First-principles data

(1 0 2) AgHg₂BS₄ surface [I-4, no. 82] by r2SCAN+rVV10 (remark: perhaps lowered by a distortion) → E_surf 0.43 J/m2
Fe₅Co₆Ga [Immm, no. 71] by DFT-r2SCAN → incompressibility 203 GPa
Cu₂SnBr₆ [R-3, no. 148] by r2SCAN+rVV10 → heat of formation -0.56 eV per atom
AgReO₄ [I4₁/a, no. 88] by r2SCAN+rVV10 (remark: no self-trapped carrier was found) → self-trapping energy of the electron polaron 0.00 eV
YNiB₄ [I4/mmm, no. 139] by DFT-r2SCAN → atomic volume 10.0 Å³/atom
Fe₇Si₄O₁₆ [P1, no. 1] by r2SCAN+U → incompressibility 122 GPa
krutaite (CuSe₂) by DFT-r2SCAN → magnetic moment per atom 0.00 Bohr magnetons per atom
Ca₅Ge₃O₁₁ [P-1, no. 2] by a hybrid's calculation of manganese's light (HSE06 ΔSCF on r2SCAN+U's structure, scaled to measurement) → Mn²⁺ emission energy 1.976 eV
Mg₃TeO₆ [R3, no. 146] by DFT-HSE06 → calculated energy gap 5.04 eV
Ca24Hf3RuO32 [Pm-3m] by PBE0 → heat of formation -3.05 eV per atom
Sr₆CaSn(BO₃)₆ [R-3, no. 148] by DFT-r2SCAN → incompressibility 80 GPa
SrAg6Ge2 [P4/mmm] by DFT-r2SCAN → ρ_calc 8.23 g/cm^3, formation energy ΔEcp relative to the most competing phases 29 meV/atom, crystal binding energy relative to isolated atoms 3.15 eV per atom, D(EF) 0.29 per eV per atom
GeSi7 [P-43m] by the study of doping limits (r2SCAN, against HSE06's band edges) → n-type doping limit below the conduction band minimum -1.38 eV, p-type dopability limit above the valence band edge -1.45 eV, lower of the two doping limits, each measured into the gap from its band edge -1.45 eV
Sc₁₀NS₁₃ [Pm, no. 6], ISPIN = 1 by DFT-r2SCAN → heat of formation -2.14 eV per atom
AuSi [Cmcm] by DFT-r2SCAN → incompressibility 65 GPa
YZr₂Sn [Cmcm, no. 63] by r2SCAN+rVV10 → modulus of rigidity 48 GPa, Young's modulus 120 GPa
FeGaGe [I4mm, no. 107] by DFT-r2SCAN → site magnetic moment (max.) 1.86 μ_B, saturation magnetic polarisation Js 0.00 T, magnitude of the spin polarization at the Fermi level 0.00 %, ferromagnetic stabilization energy relative to the lowest competing magnetic order -54 meV per magnetic atom
SmTaO₄ [C2/c, no. 15] by DFT-r2SCAN → clamped-ion dielectric permittivity ε(∞) 4.31, lowest zone-centre optical mode frequency 107 1/cm, top of the phonon spectrum at Γ with the LO–TO correction applied 826 1/cm
(2 0 1) Sc₄GeTe₃ surface [Cmmm, no. 65] by DFT-r2SCAN → work function φ 3.52 eV
Mg2Pd5Sn [Pbam], (041) surface by the study of adsorption in HSE06 (starting from r2SCAN's structures) → CH₃ adsorption energy (HSE06) 0.78 eV
LiCoSn₄ [I4/mcm, no. 140] by r2SCAN+rVV10 → {001} Wulff area fraction 10.7 %
scheelite-type LuVO4 [I41/a], (001) surface by the study of adsorption in HSE06+D4 (starting from r2SCAN's structures) → HSE06-D4 Ead of H -0.46 eV
(1 5 0) SrGaGe₂ surface [Cmcm, no. 63] by RPBE (remark: on (150), next to Ge and Sr) → RPBE activation energy for N₂ dissociation from the gas phase 2.51 eV, ETS for N₂ dissociation in RPBE 2.507 eV, RPBE dissociative adsorption energy of N₂ (adjacent fragments) 1.11 eV
(1 0 2) Ta₅W₃ surface [P4/mmm, no. 123] by DFT-r2SCAN → E_surf 3.20 J/m2
Sc₃SiTe₂ [C2/m, no. 12], V_Te (q = 0) center by DFT-r2SCAN → total magnetic moment difference (cell with one vacancy minus perfect cell) 0.00 μ_B
B31 NiSi by r2SCAN+rVV10 → incompressibility 185 GPa; vs expt.: bulk modulus 165 GPa (powder, 300 K, synchrotron X-ray diffraction in a diamond anvil cell)
Hf₄N₅ [I4/m, no. 87] by DFT-r2SCAN → difference in adsorption energies (H minus Cl) at the r²SCAN level 2.08 eV
HfZr₂SnO₈ [P2, no. 3] by DFT-r2SCAN → ρ_calc 6.86 g/cm^3, formation energy ΔEcp relative to the most competing phases 43 meV/atom, crystal binding energy relative to isolated atoms 6.89 eV per atom
WZ InP, Pd_In center by the study of a defect (r2SCAN, against HSE06's band edges) → mid-gap defect formation energy in the most favourable chemical-potential limit 2.49 eV
CuGe2As3 [Cc] by a learned potential, on slabs that it relaxed and DFT didn't → Wulff-averaged surface energy from slabs optimized by a machine learning interatomic potential without DFT relaxation 0.865 J/m2, relative area of the predominant {hkl} family on the equilibrium crystal shape (ECS), from MLIP-optimized slabs without DFT reoptimization 20 %, flatness of the equilibrium crystal shape from slabs relaxed with a machine-learning potential rather than DFT 1.03, Wulff shape elongation (MLIP-relaxed slabs, no DFT relaxation) 1.04, ECS sphericity from MLFF-relaxed slabs without DFT relaxation 0.97
(0 0 1) MgPt₅P surface [P4/mmm, no. 123] by DFT-r2SCAN → work function φ 5.38 eV
Sr₂CaP₂ [Pnma, no. 62] by DFT-r2SCAN → magnetic moment per atom 0.00 Bohr magnetons per atom